Calculated properties

LiAgIn₂Se₄ [I4̄, no. 82] by PBEsol -> C13 36.35 GPa, C33 53.40 GPa, C44 19.70 GPa, Voigt-Reuss-Hill Poisson ratio ν_VRH 0.351, longitudinal acoustic velocity (polycrystalline average) 3.392 km/s, polycrystalline shear wave velocity 1.625 km/s
AlB2-type CrB₂, -1.5% biaxial strain in the (0001) plane by BEEF-vdW -> density of states within about 0.2 eV of the Fermi energy 0.656 states/eV per atom, ⟨v_F⟩ 3.203 10⁵ m/s, near-E_F spin polarization 35.35 %, maximum local spin moment 1.114 μB, E_MCA (positive: easy axis, negative: easy plane) 0.024 meV per atom, magnetocrystalline anisotropy energy per unit volume (positive values favor an easy axis) 0.509 MJ/m³ [measured: CrB2 (P6/mmm): ordered moment 0.5 μB (for Cr, in a cycloidal order, by neutron scattering, on a very thin sample)]
YPt₄Ag [F4̄3m, no. 216] by PBEsol -> density of states within about 0.2 eV of the Fermi energy 0.680 states/eV per atom, Voigt–Reuss–Hill shear modulus 81.04 GPa, VRH-averaged elastic modulus E 213.4 GPa, C11 278.2 GPa, C12 151.4 GPa, C44 95.52 GPa
NbOBrI2 [C2/m] by vdW-DF-C09 -> computed minimum direct band gap 0.629 eV
Cu8Ti3 [C2/m] by LDA (remark: doubtful: it includes the strain energy of another functional's geometry) -> E_form -0.03 eV atom⁻¹
Mn₈Sn [I4/mmm, no. 139] by PBEsol -> density of states within about 0.2 eV of the Fermi energy 1.144 states/eV per atom
Hf₃MoC₄ [I4/mmm, no. 139] by HSE06 -> E_form -0.73 eV atom⁻¹
CTe₂ [Pbcn, no. 60], at 0.5 GPa by PET-MAD-S 1.6+D3(BJ) (machine-learned potential) (remark: doubtful: it relaxed to a cell whose proportions differ from the given one's by over 8%; without LO-TO splitting) -> highest phonon wavenumber at q = 0 (without LO–TO splitting) 1074 cm-1
NbCrIr₆ [P4/mmm, no. 123] by EV93 -> density of states within about 0.2 eV of the Fermi energy 0.663 states/eV per atom, near-E_F spin polarization 37.84 %, maximum local spin moment 2.028 μB
YCuSTe [P21/c] by PBEsol -> mean atomic volume 20.7 Å³/atom
TiSn2S2Te2Se2 [C2/m] by PBEsol+SOC -> computed band gap 0.00 eV
NaTbO₂ [R3̄m, no. 166] by PBEsol+SOC (remark: doubtful: the gap is so narrow that the bands may be crossed or inverted) -> computed band gap 0.05 eV
SrCu₄Sn₂ [I4/mcm, no. 140], +2.4% biaxial strain in the (001) plane, other dimensions held by HSE12s -> computed band gap 0.00 eV
Ga8P4As3Sb [P3m1] by HSE06 -> computed band gap 0.44 eV
Au₂InBi [P4/mmm, no. 123] by vdW-DF-C09 -> density of states within about 0.2 eV of the Fermi energy 0.435 states/eV per atom, ⟨v_F⟩ 9.911 10⁵ m/s
ScCu₂GeP [I4mm, no. 107] by PET-OMat-S (machine-learned potential) (remark: without LO-TO splitting) -> highest phonon wavenumber at q = 0 (without LO–TO splitting) 376 cm-1